Computed values

1. MgO (magnesium oxide) (Fm-3m): r2SCAN+rVV10 theoretical smallest direct gap 5.577 eV; vs experimental value: band gap = 7.8 eV (magnesia)
2. HfZrO4 (HZO) (Pmmn), (010)-oriented surface, film 7.2 angstroms in thickness: HSE03 theoretical smallest direct gap 4.946 eV
3. Al3As2Sb (P3m1), (11-20) surface, 4.2 Å film: HSE06@PBE theoretical smallest direct gap 2.548 eV
4. B1 cadmium oxide: HSE06 hybrid DFT theoretical smallest direct gap 2.312 eV; vs experimental value: smallest direct gap = 2.26 eV (polycrystal, optical, degenerate n-type, annealed at 900 C, Burstein-shifted, photocurrent spectroscopy)
5. indium gallium aluminum phosphide (In3Ga2AlP6) (C2): HSE06@PBE theoretical smallest direct gap 2.006 eV
6. barium strontium oxide (BaSr2O3) (P-3m1): HSE06@PBE theoretical smallest direct gap 4.286 eV
7. LiF (lithium fluoride), (001) thin film, slab thickness of about 10 Å: HSE06@PBE theoretical smallest direct gap 8.836 eV
8. WMoS2Se2 (Pm): r2SCAN+D3(BJ) theoretical smallest direct gap 1.616 eV; vs experimental value: WMoS2Se2 (alloy, P63/mmc): optical gap = 1.74 eV (nanostructure, UV-Vis absorbance)
9. ε-GaTe (P-6m2), sheet, 2 layers: GLLB-SC theoretical smallest direct gap 1.883 eV; vs experimental value: GaTe (P63/mmc): smallest direct gap = 1.45 eV (film, optical transmission)
10. SnGeO4 (I4_1/a), (001)-oriented surface, film 8.2 angstroms in thickness: PBEsol+D3 theoretical smallest direct gap 1.057 eV
11. germanium-I, (110)-oriented surface, d_slab = 6.0 Å, hydrogen termination: DFT (PBE) theoretical smallest direct gap 1.485 eV
12. Cs2NiF6 (cesium hexafluoronickelate(IV)) (Fm-3m), (110)-oriented surface, film 6.2 angstroms in thickness: DFT (PBE) theoretical smallest direct gap 1.717 eV